Calculated properties

* HfV$_{2}$Co (space group Pmn2$_{1}$): r2SCAN (remark: the magnetic order is undecided) largest atomic moment 1.29 μB, magnetisation 0.09 T, size of the spin polarisation at Fermi level 15 %
* LuCuMn$_{2}$O$_{4}$ (space group P$\bar{3}$m1): r2SCAN+U density 6.18 g/cm³, energy above competing phases 70 meV/atom
* Fe$_{3}$Zn$_{3}$As$_{4}$ (space group Pmm2): r2SCAN+rVV10 energy of formation -0.07 eV per atom
* KBe$_{4}$P$_{3}$ (space group P$\bar{4}$3m), (310) slab: r2SCAN surface energy 0.51 J/m²
* KNbSe$_{2}$ (space group P2$_{1}$/m): r2SCAN+rVV10 shear modulus 34 GPa, Young's modulus 86 GPa
* Na2LaTi2RuO9 (space group P-3c1): r2SCAN+U shear modulus 94 GPa, Young's modulus 239 GPa
* Lu$_{2}$Ta$_{5}$V$_{3}$Fe$_{20}$ (space group I$\bar{4}$m2): r2SCAN density 10.26 g/cm³, cohesive energy 5.23 eV/atom, states at Fermi level 0.729 per eV per atom
* Mn$_{5}$O$_{8}$ (space group C2/m): r2SCAN+U density 4.89 g/cm³, energy above competing phases 0 meV/atom [observed: density 4.85 g/cm³ (monoclinic, 293 K)]
* Ru$_{3}$As$_{2}$ (space group P2$_{1}$/m): r2SCAN+rVV10 energy of formation -0.14 eV per atom
* ZrMnSn (space group P4/nmm): r2SCAN volume 20.4 Å³ per atom
* manganese disilicide (space group I4/mmm): r2SCAN volume 11.6 Å³ per atom
* Ti$_{5}$Si$_{4}$ (space group P4$_{1}$2$_{1}$2): r2SCAN bulk modulus 151 GPa
* MnRuGa (space group I$\bar{4}$m2): r2SCAN shear modulus 28 GPa, Young's modulus 79 GPa
* Ba$_{8}$Mo$_{8}$O$_{23}$ (space group I4/mmm): r2SCAN shear modulus 91 GPa, Young's modulus 232 GPa
* BaSb2Te4 (space group Pnma), no spin: HSEsol theoretical least direct gap 0.70 eV, density 6.19 g/cm³
* Cu$_{2}$ScAlCr$_{8}$S$_{16}$ (space group P$\bar{4}$m2): HSE06 theoretical band gap 2.08 eV
* L12 HfPt3 (space group Pm-3m), (221) surface: r2SCAN work function 4.62 eV
* nitrogen(IV) oxide (space group P1), (10$\bar{1}$) slab: r2SCAN+rVV10 surface energy 0.17 J/m²
* ZnFeAuSe$_{3}$ (space group P1): r2SCAN+rVV10 net moment 0.01 μB per atom
* Co$_{3}$AsP (space group P2$_{1}$/m): r2SCAN+rVV10 volume 11.9 Å³ per atom
* SrNdCrRuO6 (space group P21), transition: Néel: HSE06 fit to orders mean-field Néel temperature by the fit to orders in HSE06 380 K, Curie-Weiss temperature by the fit to orders in HSE06 -448 K, magnon bandwidth by the fit to orders in HSE06 87 meV, magnon speed by the fit to orders in HSE06 34.0 km/s
* Co$_{4}$PdZn$_{5}$ (space group P2$_{1}$), double counting: fixed, bands: r2scan, kelvin: 600: r2SCAN+DMFT at 600 K with a fixed double counting magnetic ions' share of the states at the poorer edge of the gap by DMFT, taken as 0 if there is no gap or a wide band sets it 0.00 %
* β-beryllium monoxide: r2SCAN bulk modulus 213 GPa [observed: BeO (P63mc): bulk modulus 224.4 GPa]
* CoWO6B (space group #1): r2SCAN+U volume 10.1 Å³ per atom
* Cu$_{12}$Fe$_{17}$RuO$_{40}$ (space group P$\bar{1}$): r2SCAN energy of formation -1.31 eV per atom
* YOsO4 (space group P21/c): HSE06 net moment 0.00 μB per atom
* Sc$_{2}$GaTiO$_{5}$ (space group Cm): r2SCAN+U (remark: the magnetic order is undecided) largest atomic moment 0.31 μB, magnetisation 0.01 T, size of the spin polarisation at Fermi level 41 %
* Ti$_{5}$CrIn$_{2}$ (space group I4/mcm), double counting: fixed, bands: pbesol, kelvin: 600: PBEsol+DMFT at 600 K with a fixed double counting, paramagnetic paramagnet's gap by DMFT 0.0 eV, mass enhancement by DMFT 1.30, electronic heat capacity coefficient γ by DMFT, per formula unit 27.4 mJ/(mol K²), paramagnet's largest lasting local moment along one axis by DMFT 0.28 μB, largest instantaneous local moment along one axis by DMFT 2.08 μB
* Rh$_{3}$V$_{2}$O$_{10}$ (space group P2$_{1}$/c): r2SCAN+rVV10 density 4.99 g/cm³, energy above competing phases 110 meV/atom, cohesive energy 5.33 eV/atom, states at Fermi level 0.05 per eV per atom
* BeAl$_{2}$GeN$_{4}$ (space group Pc): HSE06 volume 9.8 Å³ per atom
* GdNbSiN4 (space group P21/c): r2SCAN+rVV10 (remark: the magnetic order is undecided) net moment 1.00 μB per atom
* AcNiSb (space group F$\bar{4}$3m): HSE06 theoretical least direct gap 1.33 eV, theoretical band gap with spin-orbit coupling 0.61 eV